1. AlScIn2N4 (C2/m): r²SCAN+D3(BJ)-ATM ΔHf -0.81 eV per atom
2. PbHfO3 (R3m), -0.75% biaxial strain in the (0001) plane: HSE06+BSE index of refraction n at a wavelength of 589 nm accounting for electron-hole attraction 2.566
3. InCuMg2 (Cmmm, no. 65): HSE06 (remark: doubtful: it includes the strain energy of another functional's geometry) ΔHf -0.03 eV per atom
4. CdZn5SSe5 (Cm), +2.4% shear strain between [001] and [010]: PBEsol wavenumber of the lowest-lying optical phonon at the Brillouin zone centre (negative if imaginary) 38.00 cm-1
5. HfZr2 (I4/mmm): LDA DOS near EF (about ±0.2 eV) 1.533 states/eV per atom, Fermi velocity averaged over the Fermi surface 3.781 10⁵ m/s
6. SnInPd (F-43m, no. 216): HSE06 average volume per atom 22.1 A^3/atom
7. ZnMg3O4 (P-43m, no. 215), pressurized to 4 GPa: PET-OMAD-S (machine-learned potential) mean phonon thermal conductivity κph at a temperature of 300 K 37.91 W m⁻¹ K⁻¹, average κL at 300 K (isotopically pure) 40.98 W m⁻¹ K⁻¹
8. Zn2Sc (P6/mmm, no. 191): r2SCAN unit-cell edge length a 4.311 Å, lattice parameter c 3.184 Å, density 5.693 g/cm³, mean NN distance 2.644 Å
9. β-SeO2 (Pmc21, no. 26): PET-OMat-S+D3(BJ) (machine-learned potential) wavenumber of the lowest-lying optical phonon at the Brillouin zone centre (negative if imaginary) 24.86 cm-1
10. In3ZnY2 (Cm, no. 8), constrained to the Ca2ZnIn3 lattice: PBEsol theoretical electronic band gap 0.00 eV
11. Cu4Ti3Ge2 (P-62m, no. 189): r²SCAN+SOC DOS near EF (about ±0.2 eV) 0.450 states/eV per atom
12. Sn5Pb4Si (R3m): LDA DOS near EF (about ±0.2 eV) 0.130 states/eV per atom
13. Y4Sb3As (Pm-3m, no. 221): PET-OMAD-S (machine-learned potential) average volume per atom 27.5 A^3/atom
14. InAu (I41/amd, no. 141): WC ΔHf -0.09 eV per atom [experiment: InAu (phase not stated): formation enthalpy = -10.8 kcal/mol (298.15 K)]
15. Mo3Nb2Ti (Cmm2, no. 35), under biaxial strain of +1.2% in the (100) plane: PBEsol DOS near EF (about ±0.2 eV) 1.028 states/eV per atom, strain energy 5.210 meV/atom, mean in-plane stress (negative in compression) 4.037 GPa
16. Ba2Au3Si (Pmm2): PET-MAD-S 1.6 (machine-learned potential) ΔHf -0.75 eV per atom
17. BiSbV2O8 (P2, no. 3): SevenNet-0+D3(BJ) (machine-learned potential) G_VRH 16.89 GPa, Hill-averaged Young's modulus 40.97 GPa, max. Γ phonon freq. (computed cell) 829.9 cm-1, mixing energy relative to BiVO4 and SbVO4 in the C2 structure 2.358 meV/atom, Hill-averaged Poisson ratio 0.213, longitudinal acoustic velocity (polycrystalline average) 3.034 km/s
18. Ge2STe (Cm, no. 8), under biaxial strain of +1% in the (001) plane: HSE06 theoretical electronic band gap 0.90 eV
19. K6O2S (P-31m, no. 162): MVS average electron effective mass 0.46 m_e
20. Mn2CoGa (P4mm), on the lattice of Mn2CoAl: mTASK magnetic moment 2.27 μB per atom [experiment: Mn2CoGa (F-43m): net moment = 0.512 μB/atom (at 2 K, by magnetometry, on a single crystal)]
21. AlMo3W3Ta (R3, no. 146): r2SCAN electrical resistivity at 300 K 53.7 μΩ cm
22. OsMn2Si (Pmmm, no. 47), +2.4% equibiaxial strain in (100), other strain components zero: r2SCAN (remark: doubtful: the run may have ended in a false, metastable or unconverged electronic or spin state) wavenumber of the lowest-lying optical phonon at the Brillouin zone centre (negative if imaginary) 63.08 cm-1
23. CdGe2I6 (C2/m, no. 12): rVV10 wavenumber of the lowest-lying optical phonon at the Brillouin zone centre (negative if imaginary) 34.54 cm-1
24. TiCs2TeO6 (Fm-3m, no. 225): PBEsol (remark: doubtful: two programs disagree under PBEsol) optical transition energy (median) 4.412 eV